Simulation summary

With PBEsol+DMFT, we obtain for Pt_Pd (next to 5 Mn and 9 Pd) in Mn₂Pd₃ [I4/mmm] (doped with 16.7% platinum) (remark: not the ground state) a largest long-lived d-shell local moment in the paramagnetic state of 4.051 Bohr magnetons and a max. instantaneous d moment of 4.130 Bohr magnetons.
Calculations on Pd_Al in D03-ordered Fe₃Al (on 1 of 8 sublattice sites) with PBEsol yield a substitution energy E_sub of 1.5 eV.
Calculations on a neutral Sc interstitial in ScInN2 [P1] (24-atom cell) with HSE06 yield a calculated widest gap in the density of states around EF of 1.904 eV and a calculated gap between the highest occupied and lowest unoccupied levels of 0.000 eV.
Calculations on a Zn-for-B substitution in cubic boron arsenide (1 of 16 replaced) with r2SCAN (remark: doubtful) yield a substitution energy E_sub of 1.3 eV.
Calculations on Mn_Co in Ir₂Co [C2/m] (doped with 25% manganese) with PBEsol+DMFT yield a largest long-lived d-shell local moment in the paramagnetic state of 1.841 Bohr magnetons and a max. instantaneous d moment of 2.661 Bohr magnetons.
With BEEF-vdW, we obtain for OsSi₂ [Cmce] (remark: doubtful: it includes the strain energy of another functional's geometry) a ΔEf of -0.4 eV/atom. In experiments on OsSi2 (Cmce), the formation enthalpy is -24.6 kcal/mol (298 K).
Calculations on a (001)-oriented surface of AgIn₄ [I4/m] (9.8 Å thick film) with LDA (VWN) yield a calculated energy band gap of 0.0 eV.
With TASK, we obtain for Ga_Zn in ZnBr₂ [P4₂/nmc] (on 1 of 8 sublattice sites) a total spin moment per cell of 1 Bohr magnetons and a maximum atom-resolved spin moment of 0.360 Bohr magnetons.
Calculations on Pt₃Ni₄ [R-3m] with PBEsol+DMFT yield a largest long-lived d-shell local moment in the paramagnetic state of 0.486 Bohr magnetons, a max. instantaneous d moment of 1.069 Bohr magnetons and a ratio of the quasiparticle effective mass to the band mass of 2.358.
Calculations on Sn substituting for As in Fe2NiAs [I4/mmm] (1 in 9) with PBEsol yield a density of states within about 0.4 eV of the Fermi energy of 0.837 states/eV per atom, a DOS spin polarization near EF of -37.41 %, a total spin moment per cell of 45.73 Bohr magnetons and a maximum atom-resolved spin moment of 2.430 Bohr magnetons.
Calculations on In₄SnTe₅ [I4/mmm] with MACE-MPA-0 (machine-learned potential) yield a V/N of 32 Å³/atom.
With rMS-RPBEl, we obtain for TaVWSi₆ [Fmm2] (remark: doubtful: it includes the strain energy of another functional's geometry) a ΔEf of -0.4 eV/atom.
Calculations on a (11-20)-oriented surface of B₂PSb [R3m] (6.9 Å thick film) with TM yield an E_vac − E_CBM of 4.7 eV.
Calculations on neutral V_Ga in ordered In₁.₅Ga₀.₅S₁.₅Se₁.₅ [R3] (40-atom supercell, elemental reference states) with r2SCAN yield a formation enthalpy of 4.0 eV.
With rVV10, we obtain for PdBiAs [P2₁3] a density of states within about 0.4 eV of the Fermi energy of 0.429 states/eV per atom.
With r2SCAN, we obtain for a (11-20)-oriented surface of KLiHgF₆ [P312] (8.1 Å thick film) (remark: doubtful: the cells may differ in a second way, such as a distortion that only some of them made, so their differences needn't come from the stated change) an E_vac − E_VBM of 8.0 eV.
Calculations on a (001)-oriented surface of PtBiS [P2₁3] (9.4 Å thick film) with LDA yield a work function of 4.7 eV.
Calculations on Rh₃Pt₄ [Fmmm] with PBEsol+DMFT yield a largest long-lived d-shell local moment in the paramagnetic state of 0.256 Bohr magnetons, a max. instantaneous d moment of 1.314 Bohr magnetons and a ratio of the quasiparticle effective mass to the band mass of 1.150.
Calculations on a (10-10)-oriented surface of Y₄PdAg₂Ga [R-3m] (5.8 Å thick film) with r2SCAN+D3(BJ)+SOC (remark: doubtful: it includes the strain energy of another functional's geometry) yield a specific surface energy of 1.4 J/m².
Calculations on a slab model of the (101) surface of ScAgAs₂ (ca. 11 Å thick, in the ordered crystal's own setting, outermost Ag sites occupied by Cd) with vdW-DF-C09 yield a calculated energy band gap of 0.0 eV.
With PBEsol, we obtain for neutral Ru_W (next to 4 Pt, 4 Ru and 4 W) in W₃Ru₃Pt₂ [Pmmm] (32-atom supercell) a density of states within about 0.4 eV of the Fermi energy of 0.647 states/eV per atom.
With r2SCAN+D3(BJ), we obtain for Cl substituting for O (4-fold site) in BaNb4O6 [Cmmm] (1 in 18) a density of states within about 0.4 eV of the Fermi energy of 0.276 states/eV per atom.
With PBEsol+DMFT, we obtain for Ba₂RuAlO₆ [R-3m] (remark: not the ground state) a largest long-lived d-shell local moment in the paramagnetic state of 2.326 Bohr magnetons and a max. instantaneous d moment of 2.650 Bohr magnetons.
Calculations on an atomically thin sheet of GeS [P3m1] (3 monolayers) with EV93 yield a calculated minimum vertical band gap of 1.101 eV. Experimentally, bulk GeS (Pnma) has a smallest direct gap of 1.6 eV (single crystal, room-temperature absorption).